{"compound": "ZnGaSnSb3", "space_group": "Imm2, orthorhombic", "method": "DFT (LDA)", "density of electronic states g(E) within roughly 0.2 eV on either side of the Fermi level [states/eV per atom]": 0.047}
{"compound": "Ca2MnS3", "space_group": "C2/m, monoclinic", "method": "TASK", "net magnetic moment μ [μB per atom]": 0.0}
{"compound": "C4H2N10O7", "space_group": "Pc, monoclinic", "system": "under 1.5 GPa", "method": "SOGGA11", "remark": "doubtful", "electron effective mass [m0]": 7.87}
{"compound": "InAl4N2As3", "space_group": "I-4m2, tetragonal", "method": "DFT-HSE06", "remark": "without LO-TO splitting", "highest phonon wavenumber at q = 0 (without LO–TO splitting) [cm⁻¹]": 555}
{"compound": "Sn2Ge5Se7", "space_group": "R-3m, rhombohedral", "method": "sX-LDA", "computed VBM–CBM gap [eV]": 0.0}
{"compound": "Ba4C2N4Br2ICl", "space_group": "P1, triclinic", "method": "DFT-HSE06", "volume [Å³ per atom]": 27}
{"compound": "WSn2S5Se", "space_group": "P3m1, trigonal", "method": "r2SCAN+rVV10", "density of electronic states g(E) within roughly 0.2 eV on either side of the Fermi level [states/eV per atom]": 0.158}
{"compound": "Mg2Zn4Se5Te", "space_group": "Cm, monoclinic", "system": "+2% (100) biaxial strain, out-of-plane dimension fixed", "method": "DFT-r2SCAN", "computed VBM–CBM gap [eV]": 1.5}
{"compound": "GaBi", "space_group": "I4/m", "method": "AM05", "density of electronic states g(E) within roughly 0.2 eV on either side of the Fermi level [states/eV per atom]": 0.487}
{"compound": "gamma′-tetracobalt nitride", "system": "+0.75% equibiaxial strain in (001)", "method": "DFT-PBEsol", "volume [Å³ per atom]": 10}
{"compound": "ordered CdS0.75Se0.25", "space_group": "Pc, monoclinic", "method": "Stillinger-Weber (force field)", "volume [Å³ per atom]": 26}
{"compound": "BaMg2LaFe", "space_group": "P4/mmm, tetragonal", "system": "+2% (001) biaxial strain, out-of-plane dimension fixed", "method": "DFT-r2SCAN", "density of electronic states g(E) within roughly 0.2 eV on either side of the Fermi level [states/eV per atom]": 0.858, "E(ε) − E(0) [meV/atom]": 4.541, "average in-plane stress (tensile positive) [GPa]": 1.317}
{"compound": "Pd5Li", "space_group": "Cmmm, orthorhombic", "method": "PET-OMat-S (machine-learned potential)", "shear modulus (VRH average) [GPa]": 42.57, "Young's modulus (Voigt–Reuss–Hill average) [GPa]": 115.5, "Hill-averaged Poisson ratio": 0.357, "polycrystalline longitudinal sound velocity [km s⁻¹]": 4.352, "transverse sound velocity v_t of the polycrystalline aggregate [km s⁻¹]": 2.055, "elastic-constant Debye temperature T_D [K]": 280.4}
{"compound": "PtNi2CuCo4", "space_group": "P4mm, tetragonal", "method": "MACE-MPA-0 (machine-learned potential)", "lowest optical phonon frequency at Γ (imaginary shown as negative) [cm⁻¹]": 67.72}
{"compound": "rutile SnO2", "space_group": "P42/mnm", "method": "DFT-r2SCAN", "bulk modulus K [GPa]": 208, "observed": "bulk modulus = 212.3 GPa (single crystal, 298 K, ultrasonic pulse superposition)"}
{"compound": "Mn2Fe3Pt2Co", "space_group": "Pmm2, orthorhombic", "method": "PBEsol+DMFT", "largest paramagnetic-state d-shell local moment at long times [Bohr magnetons]": 3.530, "largest instantaneous d-shell magnetic moment [Bohr magnetons]": 3.698}